Calculated properties

crystal & space group & system & lab value & functional & remark & result \\
\hline
HfO2: monoclinic HfO2 with 3 H added, in charge state +1, structure 8c69bd & - & - & - & our DFT code (PBEsol) & - & net change in energy since the start -0.69 eV \\
BaPt & P6$_3$/mmc & - & - & PBEsol, harmonic & - & minimum PBEsol ω$_{opt}$ at Γ (< 0 if imaginary) 54 cm^-1; GGA-PBEsol frequency of the top Gamma-point phonon excluding the LO shift 151 cm^-1; PBEsol frequency of the softest cell-doubling mode (negative values denote imaginary modes) 32 cm^-1; most negative imaginary-mode wavenumber calculated with the PBEsol functional (0 if none) 0 cm^-1; highest phonon frequency calculated with PBEsol 154 cm^-1; average phonon wavenumber in GGA-PBEsol 80 cm^-1 \\
Ir$_3$Au$_2$B$_2$ & P$\bar{4}$m2 & - & - & r²SCAN & - & formation energy per atom -0.11 eV/atom \\
InAlO3 & P63/mmc & - & - & HSE06 & - & calculated band-gap energy 4.06 eV \\
Zr$_3$Ni(011) & Cmcm & NSP calculation & - & r²SCAN & - & work function φ 3.68 eV \\
CsAs$_4$O$_6$F & P6/mmm & - & - & optB86b-vdW & - & formation energy per atom -1.49 eV/atom \\
HeZr$_6$Nb$_4$Ge$_6$ & P$\bar{3}$1m & NSP calculation & - & r²SCAN & - & formation energy per atom -0.58 eV/atom \\
Cd$_3$BeTe$_4$ & P$\bar{4}$m2 & - & - & HSE06 & - & calculated minimum direct band gap 1.87 eV \\
La$_5$Ni$_6$Si$_6$ & I4/mmm & - & - & r2SCAN+rVV10 & - & total magnetic moment per atom 0.00 Bohr magnetons per atom \\
4H-SiC, doped with 10^18.4 cm⁻³ Al, grown at 1700 °C with anion share 1 and 10^−1 bar of hydrogen, annealed at 1200 °C & - & - & - & HSE06 defect energies in mass action & hydrogen from H2 or its compound with the anion, whichever gives it the lower chemical potential; in holes, at the solubility limit & log₁₀(doping limit/cm⁻³) 18.47 \\
Ga$_2$AsSb-on-GaInAs$_2$ stack (GaInAs$_2$ strain +2.5%, cation-first sequence) & - & - & - & HSE06 with PBE spin-orbit shift and PBE potential alignment & positive if it keeps its carrier in the second material & valence-band lineup -0.284 eV; conduction band discontinuity 0.217 eV \\
WSe$_2$ containing 10^20.6 Nb atoms/cm³, grown at 1025 °C and anion richness 0.6 (0 = anion-poor, 1 = anion-rich) & - & - & - & our DFT code (r2SCAN) & - & common logarithm of the number of holes per cubic centimeter 20.60; acceptor level measured from the valence-band edge 0.0823 eV; log₁₀(solubility/cm⁻³) 21.03; chemical potential excess over saturation -0.282 eV \\
half-Heusler YNiSb(100) & - & NSP calculation & - & r2SCAN+rVV10 & - & work function φ 3.40 eV \\
negatively charged NV center in cubic SiC strained by (−1%, −1%, −1%) & - & - & - & our DFT code (PBE) & - & zero-phonon line 1.140 eV; radiative time constant τ$_R$ 66.4 ns; Stark difference dipole along z 1.01 D \\
RuIrP & P4/nmm & - & - & r²SCAN & - & total magnetic moment per atom 0.00 Bohr magnetons per atom \\
Ag$_2$SiSe$_3$ & P$\bar{1}$ & - & - & r2SCAN+rVV10 & - & formation energy per atom -0.31 eV/atom \\
RaAuAs & P-6m2 & - & - & r2SCAN+rVV10 & - & D$_{calc}$ 9.63 g/cm3; energy above the convex hull of competing phases 8 meV atom⁻¹; E$_{coh}$ 3.82 eV/atom; N(E$_F$) 0.04 per eV per atom \\
LaTe$_2$ & I4/mmm & - & LaTe2 (Fe2As structure, P4/nmm): density 6.82 g/cm³ & PBE & - & D$_{calc}$ 5.85 g/cm3; energy above the convex hull of competing phases 233 meV atom⁻¹; E$_{coh}$ 4.19 eV/atom; N(E$_F$) 0.77 per eV per atom \\
Si: silicon with 1 B and 2 Sb added, and 2 Si removed, structure 51cfd0 & - & - & - & r²SCAN & - & net change in energy since the start -0.24 eV \\
(2/3 NH$_2$ + 1/3 CN)/Ge(111) (ε = +1%) & - & - & - & PBEsol & - & ΔE$_{graft}$ 0.111 eV per site \\
Cu$_3$PS$_4$ & Pmn2$_1$ & point defect H$_\text{i}$ & - & r2SCAN, against HSE06's band edges & - & depth of the defect's deepest level from the nearer band edge 0.84 eV; donor depth below E$_c$ 1.41 eV; interstitial hydrogen acceptor energy E$_A$ − E$_V$ 0.84 eV \\
GaSb containing 10^19 Be atoms/cm³, grown at 500 °C and anion richness 0.6 (0 = anion-poor, 1 = anion-rich) & - & - & - & VASP (PBEsol with hybrid band edges) & - & common logarithm of the number of holes per cubic centimeter 19.00; acceptor level measured from the valence-band edge 0.0101 eV; log10 of the compensating charge concentration in cm⁻³ 14.33; chemical potential excess over saturation -0.205 eV \\
LiSi$_{11}$BO$_{24}$ & C2 & - & - & r²SCAN & - & formation energy per atom -2.95 eV/atom \\
Ni$_2$GaGe$_2$Sb(0001) & R$\bar{3}$m & - & - & learned potential, on a structure that it relaxed and DFT didn't & - & ΔE$_{ads}$ of H* (MLFF energy, MLFF-optimised geometry) 0.40 eV; MLIP adsorption energy of CO (MLIP-relaxed structure) -0.10 eV; ΔE_H* − ΔE_CO* (ML potential, structure optimized with the same potential) 0.51 eV \\
SiO2: α-quartz with 2 C, 1 O and 2 H added, structure 20450a & - & - & - & r²SCAN & - & net change in energy since the start -8.42 eV \\
LuSbO$_4$ & I$\bar{4}$m2 & - & - & r2SCAN+rVV10 & - & calculated band-gap energy 2.88 eV \\
Nd$_4$Ru$_3$OsSi$_4$ & P$\bar{4}$m2 & - & - & r²SCAN & - & D$_{calc}$ 7.93 g/cm3; energy above the convex hull of competing phases 1 meV atom⁻¹; N(E$_F$) 0.63 per eV per atom \\
Ir$_3$Au/Ru(0001) under −1% strain at 100 °C and 10000 Pa & - & - & - & RPBE & - & minimum exchange energy with the second layer 0.19 eV; E$_{act}$ for OH + H 0.49 eV \\
Li$_2$ZnCl$_4$ & I4/mmm & - & Li2ZnCl4 (Fd-3m): volume 19.77 Å³/atom (diffraction) & r²SCAN & - & cell volume per atom 18.8 Å³ per atom \\
Sc2SiI2 & R-3m & - & - & r2SCAN+rVV10 & - & cell volume per atom 28.1 Å³ per atom \\
CeAl4C4 & I4/m & - & - & r²SCAN & - & formation energy per atom -0.30 eV/atom \\
YZr$_3$N$_5$ & Cm & compare: mixture & - & PBE against the same mixture & - & ΔE$_{PBE}$ vs. competing-phase mixture 38 meV atom⁻¹ \\